[AM05] NaLiNb2O6 (R3), N substituting for O (3-fold site), 16.7% N: net spin moment of the cell = 1 μB, largest spin moment on one atom = 0.558 μB
[PBEsol+U] Ba2GaVO6 (Fm-3m) (remark: doubtful): hole mass (harmonic mean over directions) = 1.276 m_e
[revPBE] fluorite-type In2Pt(111), 18.7 Å thin film (remark: doubtful: it includes the strain energy of another functional's geometry): surface energy = 0.61 J/m²
[LDA] orthorhombic SnO (tin(II) oxide) (Pmn21, orthorhombic), nanosheet, 4L: cleavage energy = 0.32 J/m²
[PBE] tetragonal ZnCu2(100) (I4/mmm, tetragonal), 5.3 Å thin film: work function = 4.32 eV
[PBE] orthorhombic MoCrCN (Pmm2, orthorhombic), neutral Cr monovacancy, 32-atom supercell: density of states within about 0.4 eV of the Fermi level = 0.360 states/eV per atom
[r²SCAN] monoclinic Si3CGe2 (Cm, monoclinic), substitutional B on the C site (site 1 of 2), 1/6 substitution: density of states within about 0.4 eV of the Fermi level = 0.073 states/eV per atom
[HSE06] monoclinic ZrTiO4 (zirconium titanate) (P2/c, monoclinic): calculated smallest direct gap = 4.460 eV; vs experiment: ZrTiO4 (alloy, Pbcn): band gap = 3.65 eV (diffuse reflectance at room temperature)
[PBEsol] trigonal TiWTaN3 (P3, trigonal), neutral Ti-on-Ta antisite, 36-atom supercell: density of states within about 0.4 eV of the Fermi level = 0.127 states/eV per atom
[PBEsol] tetragonal Ga2InAsSb2 (I-4m2, tetragonal), substitutional Hf on the In site, 1/5 substitution (remark: doubtful): substitution energy = 0.98 eV
[PBE] TaWAs4 (Cm), neutral As vacancy (next to 3 As, 2 Ta and 3 W), 36-atom cell: density of states within about 0.4 eV of the Fermi level = 0.367 states/eV per atom
[rSCAN] trigonal SnGe2SeTe2 (P3m1, trigonal): electron effective mass = 0.20 electron masses
[HSEsol] hexagonal WO3 (P6/mmm), (11-20) surface, 8.6 Å film: ionization energy = 7.89 eV
[PBEsol] wurtzite CdTe (P63mc), (11-20) surface, 9.2 Å film: electron affinity = 3.77 eV; vs experiment: CdTe (F-43m): electron affinity = 4.28 eV (p-type)
[AM05] NbReSi (P31m), Ge substituting for Si (6-fold site), 1 in 9 (remark: doubtful: it includes the strain energy of another functional's geometry): substitution energy = 1.17 eV
[rev-vdW-DF2] monoclinic SnPb2GeS4 (Pm, monoclinic), nanosheet, thickness 1 layer (remark: doubtful): electron affinity = 2.88 eV
[MACE-MPA-0 (machine-learned potential)] MnCoPdNi (Pmm2): shear modulus (Hill average) = 74.30 GPa, Young's modulus (Hill average) = 193.5 GPa, Poisson's ratio (Hill average) = 0.302, longitudinal speed of sound in a polycrystal = 5.403 km/s, transverse speed of sound in a polycrystal = 2.878 km/s, elastic Debye temperature = 408.1 K
[r2SCAN+rVV10] 2H-WSSe: volume = 19.4 Å³ per atom
[r2SCAN+rVV10] rhombohedral Ge2BiSbTe5 (R3m, rhombohedral), substitutional Sc on the Bi site, 1/4 substitution: substitution energy = -2.81 eV
[optB88-vdW] monoclinic GeSi3O8 (C2, monoclinic), substitutional B on the Si site (site 1 of 2), 1/6 substitution: net spin moment of the cell = 1 μB, largest spin moment on one atom = 0.263 μB
[PBE] mercury thioindate thiospinel: hole mass (harmonic mean over directions) = 0.865 m_e
[MACE-MPA-0 (machine-learned potential)] rhombohedral GaAl2InO6 (R3, rhombohedral): shear modulus (Hill average) = 98.40 GPa, Young's modulus (Hill average) = 252.1 GPa, elastic constant C11 = 364.6 GPa, elastic constant C12 = 155.0 GPa, elastic constant C13 = 102.9 GPa, elastic constant C33 = 297.5 GPa
[PET-OMat-S (machine-learned potential)] orthorhombic VTaTi2ZrN5 (Imm2, orthorhombic) (remark: doubtful: the cell and its end members may not have kept one structure): energy of mixing from ZrTi2V2N5 and ZrTi2Ta2N5 in the Immm structure = -9.835 meV/atom
[PBEsol] rhombohedral CdGePAs (R3m, rhombohedral): volume = 24.1 Å³ per atom